- Cr2Tl (I4/mmm, #139), biaxial ε∥ = -1.5%, (001) plane: GGA-PBEsol volume per atom 14.6 A^3/atom
- Fe4Co3Ni (Im-3m, #229): PET-OMat-S (machine-learned potential) (remark: without LO-TO splitting) highest Γ-point phonon frequency 283 1/cm
- Ga3Te4 (Fd-3m, #227): r²SCAN volume per atom 28.8 A^3/atom
- magnesiochromite (magnesium chromite): SCAN (remark: not the ground state) calculated band gap Eg 2.26 eV; vs observed: MgCr2O4 (Fd-3m): optical gap = 1.95 eV (nanostructure, diffuse reflectance)
- HfSi4C3Ge2 (I-4m2), -3% uniaxial strain along [001]: GGA-PBEsol (remark: doubtful) energy difference ΔE with respect to the unstrained lattice 6.051 meV atom⁻¹
- In2ScSbSe2Te4, sheet, on the lattice of Bi2ScSbSe2Te4: GGA-PBE (remark: doubtful) E_vac − E_VBM 5.53 eV
- Cd2Zn3Se4Te (Imm2, #44), biaxial ε∥ = -1.5%, (001) plane: GGA-PBE me* 0.06 m_0
- ordered Ge0.2Sn0.8 (R-3m, #166): TPSS (remark: doubtful: it includes the strain energy of another functional's geometry) enthalpy of formation 0.03 eV per atom
- aluminium niobate (P-4m2, #115): TASK calculated band gap Eg 2.83 eV
- Ge2Sn2S3Te (Pmmm, #47): BLYP (remark: doubtful: it includes the strain energy of another functional's geometry) enthalpy of formation -0.26 eV per atom
- BaCaTiSnO6 (I-4): GGA-PBE ρ_calc 5.572 g/cm³, average distance from each atom to its closest neighbor 2.126 Å, cell parameter a 5.670 Å, lattice parameter c 8.158 Å, ⟨d⟩ from the Ba site to its 12 NNs 2.868 Å
- IrAgCu (P3m1, #156): PW91 (remark: doubtful: it includes the strain energy of another functional's geometry) enthalpy of formation 0.19 eV per atom
- Sn7ZnO8 (Cm, #8), +1% strain applied along the [100] axis: rev-vdW-DF2 me* 0.48 m_0
- CoAl (Pmm2): EAM (force field) (remark: doubtful: it relaxed to a cell whose proportions differ from the given one's by over 8%) volume per atom 12.0 A^3/atom
- Mg2AlTaO6 (P4/mmm): GGA-PBE lowest zone-centre optic mode frequency (negative when imaginary) -191.4 1/cm, one-third of the trace of the high-frequency dielectric tensor 4.477, long-wavelength index of refraction (isotropic average) 2.116, ne − no -0.084
- ordered Sb2S1.5Se1.5 (Pm, #6): PBE+D3(BJ) calculated band gap Eg 0.89 eV; vs observed: Sb2S1.5Se1.5 (alloy, Pnma): band gap = 1.33 eV (nanostructure, optical absorption)
- NaLiSc2Te4 (P4/mmm): GGA-PBE lowest zone-centre optic mode frequency (negative when imaginary) 20.77 1/cm
- HfZr2N3 (I4/mmm, #139), +0.8% strain applied along the [001] axis: SevenNet-0 (machine-learned potential) volume per atom 12.1 A^3/atom
- Sr2HfZrO6 (Amm2, #38): GGA-PBE cell parameter a 8.308 Å, lattice constant b 5.872 Å, lattice parameter c 5.904 Å, ρ_calc 6.238 g/cm³, average distance from each atom to its closest neighbor 2.185 Å
- h-ScN (P63/mmc), -1% uniaxial strain along [0001]: revPBE+D3(BJ)-ATM (remark: without LO-TO splitting) highest Γ-point phonon frequency 518 1/cm; vs observed: ScN (Fm-3m): highest zone-centre phonon = 340.7 cm⁻¹ (film, spectroscopic ellipsometry)
- PtCuAl (F-43m): GGA-PBE volume per atom 16.8 A^3/atom
- InAl2B3N6 (Amm2, #38): PET-OMAD-S+D3(BJ) (machine-learned potential) (remark: without LO-TO splitting) highest Γ-point phonon frequency 1440 1/cm
- ScBa2TaO6 (Amm2): GGA-PBEsol (remark: doubtful) me* 0.51 m_0
- strontium zinc tungstate (Fm-3m, #225), 2 GPa: r²SCAN (remark: doubtful) directionally averaged hole effective mass (harmonic mean) 0.692 m_0
- Ba3ZrSn2O9 (P4/mmm, #123), 6 GPa: GGA-PBEsol cell parameter a 4.113 Å, lattice parameter c 12.27 Å, ρ_calc 7.080 g/cm³, average distance from each atom to its closest neighbor 2.214 Å, minimum first-shell distance around O 2.031 Å, maximum first-shell bond length around oxygen 2.069 Å
- In6AlSb7 (Cm, #8): GGA-PBE volume per atom 35.5 A^3/atom
- Ag4PdNiSn2 (Pm, #6): GGA-PBEsol cell parameter a 5.041 Å, lattice constant b 4.584 Å, lattice parameter c 5.756 Å, ρ_calc 10.41 g/cm³, average distance from each atom to its closest neighbor 2.772 Å, conventional-cell β 90.95 deg
- B8 magnesium telluride, biaxial ε∥ = +2%, (10-10) plane: HSE06@PBE calculated minimum vertical band gap 2.724 eV; vs observed: unstrained MgTe (F-43m): band gap = 3.5 eV (quoted in the Experimental column of Table 1)
- Hg3Zn3S5Te (P3m1, #156): Stillinger-Weber (force field) (remark: without LO-TO splitting) highest Γ-point phonon frequency 442 1/cm
- AlBN2 (Cm), +3% uniaxial strain along [010]: CHGNet 0.3.0 (machine-learned potential) volume per atom 8.9 A^3/atom
- Zr3Cl4F2, free-standing 2D crystal, uniaxial strain of +1.5% in the sheet plane, transverse to the shortest primitive vector, no Poisson relaxation: PW91 electron affinity 2.90 eV
- GeSb2Te4 (I-4m2): GGA-PBE volume per atom 32.4 A^3/atom